{"compound": "rubidium hydride RbH", "space_group": "#194", "method": "r2SCAN+D4", "theoretical smallest direct gap [eV]": 3.213, "experimental value": "RbH (Fm-3m): band gap = 4.91 eV (powder, optical transmission)"}
{"compound": "InBi intermetallic", "space_group": "#87", "method": "DFT-PBEsol", "volume [Å³ per atom]": 29.4, "experimental value": "InBi (P4/nmm): volume = 29.88 Å³/atom (diffraction)"}
{"compound": "VMnIrNi intermetallic", "space_group": "#47", "system": "+2% [100] uniaxial strain", "method": "DFT-r2SCAN", "remark": "doubtful", "lattice constant a [Å]": 3.626, "lattice constant b [Å]": 3.746, "lattice constant c [Å]": 3.785, "density [g/cm³]": 11.53, "mean distance to the nearest neighbour [Å]": 2.606, "shortest distance from Ir to its first shell of neighbours [Å]": 2.606}
{"compound": "InGa2P2As", "space_group": "Cm", "method": "DFT-r2SCAN", "lowest optical phonon at the zone centre (negative if imaginary) [cm⁻¹]": 75.94, "mean lattice thermal conductivity at 300 K [W/(m K)]": 30.62, "mean lattice thermal conductivity at 300 K with a single isotope of each element [W/(m K)]": 31.11}
{"compound": "GePd6Si2", "space_group": "#189", "method": "DFT-PBEsol", "lowest optical phonon at the zone centre (negative if imaginary) [cm⁻¹]": 40.50, "resistivity from phonons at 300 K (in the basal plane) [μΩ cm]": 27.02, "resistivity from phonons at 300 K (along c) [μΩ cm]": 17.17, "electron-phonon coupling constant λ": 0.361, "electrons' mean free path at 300 K [nm]": 8.463}
{"compound": "Ca4AsTe2Cl", "space_group": "I4/mmm", "method": "DFT-r2SCAN", "volume [Å³ per atom]": 30.0}
{"compound": "niobium vanadium carbide NbV2C", "space_group": "#63", "method": "DFT-r2SCAN", "remark": "without LO-TO splitting", "highest zone-center phonon [cm⁻¹]": 565}
{"compound": "BaMgZn2 intermetallic", "space_group": "#38", "method": "DFT-HSE06", "density of states within about 0.2 eV of the Fermi level [states/eV per atom]": 0.481, "mean Fermi velocity [10⁵ m/s]": 6.072, "shear modulus (Hill average) [GPa]": 12.82, "Young's modulus (Hill average) [GPa]": 32.90, "Poisson's ratio (Hill average)": 0.283, "longitudinal speed of sound in a polycrystal [km/s]": 3.136}
{"compound": "Al6Si5", "space_group": "R-3c", "method": "DFT-HSE06", "lowest optical phonon at the zone centre (negative if imaginary) [cm⁻¹]": 76.70}
{"compound": "barium calcium hafnium oxide BaCa5HfO8", "space_group": "#71", "method": "DFT-HSE06", "theoretical band gap [eV]": 5.05}
{"compound": "Pt2CuZn intermetallic", "space_group": "#123", "method": "DFT-r2SCAN", "formation energy [eV per atom]": -0.41}
{"compound": "barium aluminum tantalum oxide Ba2AlTaO6", "space_group": "#225", "system": "+1.5% [001] uniaxial strain", "method": "DFT-HSE06", "theoretical band gap [eV]": 4.71}
{"compound": "Mg3Cu2In intermetallic", "space_group": "#123", "system": "+1.5% (001) biaxial strain", "method": "PET-MAD-S 1.6 (machine-learned potential)", "energy relative to the unstrained cell [meV/atom]": 1.392, "mean in-plane stress, positive in tension [GPa]": 0.823}
{"compound": "CdI2-type S2Si", "system": "+1.5% [11-20] uniaxial strain", "method": "r2SCAN+rVV10", "volume [Å³ per atom]": 18.4, "experimental value": "unstrained S2Si (I-42d): volume = 21.34 Å³/atom (diffraction)"}
{"compound": "HfTaWMo intermetallic", "space_group": "#47", "method": "HSEsol", "density of states within about 0.2 eV of the Fermi level [states/eV per atom]": 0.996, "mean Fermi velocity [10⁵ m/s]": 5.926}
{"compound": "ordered Sn0.1Ge0.3Si0.6", "space_group": "#160", "system": "biaxially strained by +2.4% in the (0001) plane, cell otherwise fixed", "method": "r2SCAN0", "theoretical band gap [eV]": 1.44}
{"compound": "niobium titanium carbide NbTi3C2", "space_group": "#6", "method": "PET-OMat-S (machine-learned potential)", "shear modulus (Hill average) [GPa]": 42.28, "Young's modulus (Hill average) [GPa]": 116.2, "Poisson's ratio (Hill average)": 0.374, "longitudinal speed of sound in a polycrystal [km/s]": 6.286, "transverse speed of sound in a polycrystal [km/s]": 2.818, "elastic Debye temperature [K]": 397.0}
{"compound": "LaPdAu2", "space_group": "R3m", "method": "AM05", "theoretical band gap [eV]": 0.00}
{"compound": "MgPbSSe", "space_group": "#123", "method": "DFT-HSE06", "remark": "without LO-TO splitting", "highest zone-center phonon [cm⁻¹]": 183}
{"compound": "calcium copper oxide CaCu2O4", "space_group": "#53", "method": "DFT-PBEsol", "theoretical band gap [eV]": 0.82}
{"compound": "Sc4PtIr3 intermetallic", "space_group": "#139", "method": "vdW-DF", "remark": "doubtful: it includes the strain energy of another functional's geometry", "formation energy [eV per atom]": -1.16}
{"compound": "HfTa2Nb2", "space_group": "C2/m", "system": "on the lattice of TiTa2Nb2", "method": "DFT-r2SCAN", "lowest optical phonon at the zone centre (negative if imaginary) [cm⁻¹]": 65.53}
{"compound": "ordered In0.4Al0.6P", "space_group": "#119", "method": "DFT-PBEsol", "remark": "without LO-TO splitting", "highest zone-center phonon [cm⁻¹]": 447}
{"compound": "TiNbWAl intermetallic", "space_group": "#99", "method": "HISS+SOC", "density of states within about 0.2 eV of the Fermi level [states/eV per atom]": 0.287, "mean Fermi velocity [10⁵ m/s]": 3.990, "shear modulus (Hill average) [GPa]": 85.44, "Young's modulus (Hill average) [GPa]": 222.0, "elastic constant C11 [GPa]": 301.5, "elastic constant C12 [GPa]": 144.3}
{"compound": "AsBe2PSr", "space_group": "#107", "method": "PET-OMAD-S (machine-learned potential)", "remark": "without LO-TO splitting", "highest zone-center phonon [cm⁻¹]": 533}
{"compound": "vanadium arsenide VAs4", "space_group": "#15", "method": "DFT-PBEsol", "formation energy [eV per atom]": -0.14}
{"compound": "Ag6AsPS8", "space_group": "#6", "method": "DFT-PBEsol", "longitudinal speed of sound in a polycrystal [km/s]": 3.974, "transverse speed of sound in a polycrystal [km/s]": 1.751, "elastic Debye temperature [K]": 212.7}
{"compound": "scandium titanium nitride ScTi3N4", "space_group": "#221", "system": "at the lattice parameters of ScHf3N4", "method": "HISS", "density of states within about 0.2 eV of the Fermi level [states/eV per atom]": 0.339}
{"compound": "Ag5Sn", "space_group": "R32", "system": "+3.6% biaxial strain in the (10-10) plane", "method": "HSE12s", "theoretical band gap [eV]": 0.00}
{"compound": "zinc titanium nitride ZnTiN2", "space_group": "#122", "system": "[001], [100] shear strain component = +3.38%", "method": "PBEsol+DMFT", "largest lasting moment of a d shell in the paramagnet [μB]": 0.023, "largest instantaneous moment of a d shell [μB]": 1.337}
{"compound": "AlTiZnGa intermetallic", "space_group": "#47", "method": "DFT-PBEsol", "volume [Å³ per atom]": 14.7}
{"compound": "barium molybdenum oxide Ba3MoO6", "space_group": "#12", "system": "-1% (010) biaxial strain", "method": "DFT-r2SCAN", "remark": "without LO-TO splitting", "highest zone-center phonon [cm⁻¹]": 767}